First-principles data

1. Hf<sub>3</sub>MoCo<sub>2</sub>Ge<sub>3</sub> [Amm2]: PBEsol (remark: without LO-TO splitting) highest optical phonon frequency at Γ 291 cm-1
2. Li<sub>2</sub>SiWO<sub>6</sub> [R3]: PET-OMat-S (machine-learned potential) (remark: without LO-TO splitting) highest optical phonon frequency at Γ 791 cm-1
3. HfPd2In [P4/mmm]: MACE-MPA-0 (machine-learned potential) (remark: without LO-TO splitting) highest optical phonon frequency at Γ 146 cm-1
4. Ga<sub>8</sub>N<sub>4</sub>P<sub>2</sub>SbAs [Cm]: PET-OMat-S (machine-learned potential) (remark: without LO-TO splitting) highest optical phonon frequency at Γ 571 cm-1
5. Ba4Zr3O10 [I4/mmm]: SevenNet-l3i5+D3(BJ) (machine-learned potential) (remark: without LO-TO splitting) highest optical phonon frequency at Γ 690 cm-1
6. C26H28N4O2 [P21/c], at 0.5 GPa: r2SCAN+D3(BJ) (remark: doubtful: the cell isn't fully relaxed; without LO-TO splitting) highest optical phonon frequency at Γ 3223 cm-1
7. beta-indium monoselenide, +2% uniaxial strain along [0001], other dimensions held: HSE06+D3 (remark: without LO-TO splitting) highest optical phonon frequency at Γ 229 cm-1; vs experiment: unstrained InSe (P63/mmc): highest zone-centre phonon = 226.7 cm⁻¹ (single crystal, Raman)
8. Ga4Al3Sb2As5 [Imm2]: PET-OMAD-S (machine-learned potential) (remark: without LO-TO splitting) highest optical phonon frequency at Γ 365 cm-1
9. Zr<sub>2</sub>Co<sub>2</sub>Cu [C2/c]: EAM (force field) (remark: doubtful: it relaxed to a cell whose proportions differ from the given one's by over 8%; without LO-TO splitting) highest optical phonon frequency at Γ 300 cm-1
10. GeSi<sub>6</sub>C<sub>7</sub> [Imm2]: PET-OMat-S (machine-learned potential) (remark: without LO-TO splitting) highest optical phonon frequency at Γ 890 cm-1
11. Sc<sub>2</sub>Y<sub>2</sub>GaP<sub>5</sub> [R-3m]: PET-OMAD-S (machine-learned potential) (remark: without LO-TO splitting) highest optical phonon frequency at Γ 340 cm-1
12. Ir<sub>8</sub>Co [I4/mmm]: GFN1-xTB (tight binding) (remark: without LO-TO splitting) highest optical phonon frequency at Γ 150 cm-1
13. Rh2B3 [P63/mmc]: MACE-MPA-0 (machine-learned potential) (remark: doubtful: it relaxed to a cell whose proportions differ from the given one's by over 8%; without LO-TO splitting) highest optical phonon frequency at Γ 639 cm-1
14. Bi3RuSc2O9 [P-3m1]: SevenNet-l3i5 (machine-learned potential) (remark: without LO-TO splitting) highest optical phonon frequency at Γ 828 cm-1
15. NaPbRhH<sub>6</sub> [F-43m]: WC (remark: without LO-TO splitting) highest optical phonon frequency at Γ 1842 cm-1
16. Fr4CaP2 [R-3m]: PET-MAD-S 1.6 (machine-learned potential) (remark: without LO-TO splitting) highest optical phonon frequency at Γ 317 cm-1
17. YZrFe<sub>2</sub>CGe<sub>2</sub> [Cm]: PET-OMat-S (machine-learned potential) (remark: without LO-TO splitting) highest optical phonon frequency at Γ 912 cm-1
18. ScGa2YN4 [Pmm2]: PBEsol (remark: without LO-TO splitting) highest optical phonon frequency at Γ 639 cm-1
19. NaYIn2Br6 [R3]: r²SCAN (remark: without LO-TO splitting) highest optical phonon frequency at Γ 188 cm-1
20. C<sub>2</sub>N<sub>2</sub>O [Cmce]: r2SCAN+D4 (remark: without LO-TO splitting) highest optical phonon frequency at Γ 2372 cm-1
21. CaIn3 [Pm-3m]: WC (remark: without LO-TO splitting) highest optical phonon frequency at Γ 182 cm-1
22. RbKNaBi [P63mc]: PBEsol (remark: without LO-TO splitting) highest optical phonon frequency at Γ 140 cm-1
23. Na<sub>3</sub>MnCl<sub>5</sub> [I4/mcm]: HISS (remark: without LO-TO splitting) highest optical phonon frequency at Γ 329 cm-1
24. lutetium polonide [P6<sub>3</sub>/mmc]: WC (remark: without LO-TO splitting) highest optical phonon frequency at Γ 128 cm-1
25. potassium trisulfide [Cmc2<sub>1</sub>], +2.4% uniaxial strain along [100], other dimensions held: PBEsol (remark: without LO-TO splitting) highest optical phonon frequency at Γ 449 cm-1
26. Ba<sub>2</sub>SrHf<sub>3</sub>O<sub>9</sub> [P4/mmm]: SevenNet-0 (machine-learned potential) (remark: without LO-TO splitting) highest optical phonon frequency at Γ 769 cm-1
27. calcium metaniobate [C2/m]: MACE-MPA-0 (machine-learned potential) (remark: without LO-TO splitting) highest optical phonon frequency at Γ 814 cm-1; vs experiment: CaNb2O6 (Pbcn): highest zone-centre phonon = 904 cm⁻¹ (powder, FT-Raman at room temperature)
28. arsenic triselenide, isolated sheet, -1.2% biaxial strain in its plane: r²SCAN (remark: without LO-TO splitting) highest optical phonon frequency at Γ 265 cm-1
29. Rb<sub>3</sub>NaAu<sub>2</sub>Sb<sub>2</sub> [Pm]: SevenNet-0 (machine-learned potential) (remark: doubtful: it relaxed to a cell whose proportions differ from the given one's by over 8%; without LO-TO splitting) highest optical phonon frequency at Γ 170 cm-1
30. In5GaSe6 [Cm]: PET-OMAD-S+D3(BJ) (machine-learned potential) (remark: without LO-TO splitting) highest optical phonon frequency at Γ 259 cm-1
31. Nb<sub>4</sub>B<sub>2</sub>TiSe [P-6m2]: MACE-MPA-0 (machine-learned potential) (remark: without LO-TO splitting) highest optical phonon frequency at Γ 490 cm-1
32. BaSrTi2O6 [P4mm]: PBEsol (remark: without LO-TO splitting) highest optical phonon frequency at Γ 749 cm-1